Simulation summary

CsRbPbBrI₃ [Imm2, no. 44]; DFT (r2SCAN); mean clamped-ion dielectric constant: 3.732; n∞ (orientational average): 1.932
CdZnSeTe [P3m1, no. 156], (0001) biaxial strain, ε = -1.5%; Stillinger-Weber (force field); cell volume per atom: 27.4 A^3/atom
ZnBe₄Se₂Te₃ [I4̄m2, no. 119]; DFT (LDA); effective mass of electrons: 0.28 m0
CaAlAs [I4/mmm, no. 139]; DFT (r2SCAN); cell volume per atom: 21.5 A^3/atom
IrAgCu₃ [Cm, no. 8], +3.6% (001) biaxial strain, out-of-plane dimension fixed; HSE12s; calculated electronic band gap: 0.00 eV
YPdAs [F4̄3m, no. 216]; PET-OMAD-S+D3(BJ) (machine-learned potential); cell volume per atom: 20.1 A^3/atom
MgCd₆O₇ [Imm2, no. 44]; MACE-MPA-0 (machine-learned potential); Debye temperature ΘD from the average sound velocity: 249.5 K
La₃Zn₂Sn [P4/mmm, no. 123]; DFT-PBEsol; elastic modulus C33: 76.52 GPa; elastic modulus C44: 36.16 GPa; isotropically averaged Drude plasma energy: 3.773 eV; ħω_p,ab: 3.828 eV; Drude plasma energy ħω_p along the c axis: 3.661 eV; bulk resistivity × MFP, directional mean: 15.84 10⁻¹⁶ Ω m²
Zr₂HfN [Immm, no. 71], with the lattice vectors of Zr₂TiN; DFT (r2SCAN); total EPC strength λ: 0.402; electron MFP at 300 K: 5.462 nm
wurtzite mercury(II) sulfide; RPA@r²SCAN; energy relative to zinc blende: 1.50 meV per atom
Rb₂H₂Se [C2/c, no. 15]; DFT (LDA); B0: 20 GPa
CdHg2ZnTe2S2 [Amm2]; DFT (r2SCAN); average distance from S to its 4 nearest neighbors: 2.556 Å
PtCoNi₂Si₂ [P4mm, no. 99]; PET-OMat-S (machine-learned potential); Voigt–Reuss–Hill shear modulus: 69.45 GPa; Young's modulus E in the Hill approximation: 186.8 GPa; elastic modulus C11: 250.8 GPa; elastic modulus C12: 177.2 GPa; elastic modulus C13: 148.7 GPa; elastic modulus C33: 371.8 GPa
Y₃TeS₂ [P3̄m1, no. 164]; DFT (r2SCAN); ab-plane electron-phonon resistivity at 300 K: 81.16 uOhm cm; ρc (phonon-limited, 300 K): 112.2 uOhm cm; total EPC strength λ: 1.100; electron MFP at 300 K: 2.024 nm
BaIn₂Te₄ [P4/nbm, no. 125]; PET-OMAD-S (machine-learned potential); elastic modulus C44: 10.23 GPa; νH: 0.273; longitudinal wave velocity of the polycrystalline aggregate: 2.545 km s⁻¹; shear sound speed (polycrystalline): 1.423 km s⁻¹; Debye temperature ΘD from the average sound velocity: 142.4 K
MgZnSe₂ [R3̄m, no. 166]; DFT (LDA); cell volume per atom: 19.1 A^3/atom
Sn₅S₂Te₃ [Cm, no. 8], (001) biaxial strain, ε = -2%; DFT-PBEsol; maximum first-shell S–neighbour separation r_max: 2.886 Å; out-of-plane strain normal to (001): 2.241 %
CaPdAlSi₂ [I4̄m2, no. 119], (100) biaxial strain, ε = +1.2%; optB88-vdW; density of states within about 0.2 eV of the Fermi energy: 0.226 states/eV per atom; strain energy: 2.886 meV per atom; mean in-plane stress (negative in compression): 2.172 GPa
Pt₂AsTe [P6̄m2, no. 187]; hybrid DFT (HSE06) (remark: without LO-TO splitting); highest phonon wavenumber at q = 0 (without LO–TO splitting): 169 cm-1
BeZn3S2Se2 [Amm2]; PET-OMAD-S (machine-learned potential); ΔEf: -0.77 eV/atom
Ti5W3 [Cmmm]; DFT-PBEsol; density of states within about 0.2 eV of the Fermi energy: 1.516 states/eV per atom; Voigt–Reuss–Hill shear modulus: 43.49 GPa; Young's modulus E in the Hill approximation: 120.7 GPa; νH: 0.388; longitudinal wave velocity of the polycrystalline aggregate: 4.769 km s⁻¹; shear sound speed (polycrystalline): 2.039 km s⁻¹
RbCa2O6I [R-3]; HSE06+BSE; Eb^exc of the direct-exciton ground state: 1.688 eV; BSE refractive index at 589 nm: 1.857
MgZnO₂ [P4̄m2, no. 115], at 4.5 GPa; GW (G₀W₀@r²SCAN); calculated min. direct gap: 4.273 eV [experimental value: MgZnO2 (alloy, P63mc): band gap = 4.5 eV (film)]
Cd₄HgSe₅ [R3m, no. 160], at 8 GPa; PET-OMat-S (machine-learned potential); cell volume per atom: 26.4 A^3/atom